{"formula": "vacancy-ordered double perovskite Cs2TeCl6", "sg": "Fm-3m", "xc": "PET-OMat-S (machine-learned potential)", "volume per atom [Å3/atom]": 35.5, "experiment": "volume = 31.69 Å³/atom (diffraction)"}
{"formula": "8H-silicon carbide", "case": "+1% uniaxial strain parallel to [1-100]", "xc": "Vashishta (force field)", "volume per atom [Å3/atom]": 10.4, "experiment": "unstrained SiC (8-layer polytype, P63mc): volume = 10.34 Å³/atom (diffraction)"}